Simulation summary

HfNbO4 (#119) by r2SCAN meta-GGA → lattice parameter a 3.969 Å, c-axis length 10.31 Å, theoretical density 6.859 g cm⁻³, mean nearest-neighbor separation 2.041 Å
Mn4Cu3Al (#71), under 12 GPa by r2SCAN meta-GGA → lattice parameter a 3.925 Å, cell parameter along the b axis 3.976 Å, c-axis length 11.01 Å, theoretical density 8.452 g cm⁻³, mean nearest-neighbor separation 2.318 Å, shortest Mn–X distance (X in the first shell) 2.265 Å
C8H7NO2 (P21), at 0.5 GPa by r2SCAN+D3(BJ) (remark: doubtful: two programs disagree under rVV10) → lattice parameter a 3.764 Å
C6H4S4 (P-1), at 1.5 GPa by HSE06+D3 → lattice parameter a 7.609 Å, cell parameter along the b axis 8.215 Å, c-axis length 12.42 Å, theoretical density 1.825 g cm⁻³, mean nearest-neighbor separation 1.302 Å, shortest S–X distance (X in the first shell) 1.724 Å [experimental value: C6H4S4 (P-1): a = 8.31, b = 12.78, c = 7.958 Å (100 K, X-ray diffraction, on the paper's own axes)]
CoPdB2 (#14), +1% strain applied along the [010] axis by DFT (PBEsol) → lattice parameter a 6.168 Å, cell parameter along the b axis 4.086 Å, c-axis length 5.654 Å, theoretical density 8.716 g cm⁻³, mean nearest-neighbor separation 1.969 Å, shortest B–X distance (X in the first shell) 1.725 Å
nine-layer rhombohedral barium ruthenate, -2% equibiaxial strain in (0001) by r2SCAN meta-GGA → lattice parameter a 5.639 Å, c-axis length 21.83 Å, theoretical density 7.120 g cm⁻³, mean nearest-neighbor separation 2.151 Å, shortest Ru–X distance (X in the first shell) 1.964 Å, longest Ru bond length in the first coordination shell 2.004 Å [experimental value: unstrained BaRuO3 (R-3m): a = 5.755, c = 21.621 Å (diffraction)]
SnGe2Si2 (Imm2), +4.5% uniaxial strain along [100] by r2SCAN meta-GGA → lattice parameter a 4.243 Å, cell parameter along the b axis 4.054 Å, c-axis length 28.42 Å, theoretical density 4.350 g cm⁻³, mean nearest-neighbor separation 2.480 Å, shortest Si–X distance (X in the first shell) 2.407 Å
C10H8Br2Cl2N2Pd (#2), under 1 GPa by r2SCAN+D3(BJ) → lattice parameter a 5.076 Å, cell parameter along the b axis 7.066 Å, c-axis length 9.213 Å, theoretical density 2.571 g cm⁻³, mean nearest-neighbor separation 1.325 Å, shortest H–X distance (X in the first shell) 1.079 Å [experimental value: C10H8Br2Cl2N2Pd (P-1): a = 5.465, b = 6.96, c = 9.592 Å (150 K, X-ray diffraction, on the paper's own axes)]
Au4Sn2BiSb (#119) by DFT (PBEsol) → lattice parameter a 5.711 Å, c-axis length 11.37 Å, theoretical density 12.14 g cm⁻³, mean nearest-neighbor separation 2.806 Å
WIr2Co (#139), magnetic configuration: parallel by DFT (PBEsol) → lattice parameter a 3.812 Å, c-axis length 7.464 Å, theoretical density 19.20 g cm⁻³, mean nearest-neighbor separation 2.667 Å
TaPd (#129), +1.5% equibiaxial strain in (001) by r2SCAN meta-GGA → lattice parameter a 3.341 Å, c-axis length 5.974 Å, theoretical density 14.31 g cm⁻³, mean nearest-neighbor separation 2.718 Å, shortest Pd–X distance (X in the first shell) 2.718 Å, longest Pd bond length in the first coordination shell 3.341 Å
Si2GeC3 (#8), ordered Cm structure with 50% unlike-atom pairs by r2SCAN meta-GGA → lattice parameter a 31.17 Å, cell parameter along the b axis 3.129 Å, c-axis length 5.416 Å, theoretical density 4.209 g cm⁻³, mean nearest-neighbor separation 1.897 Å, angle β between the conventional lattice vectors a and c 100.0 °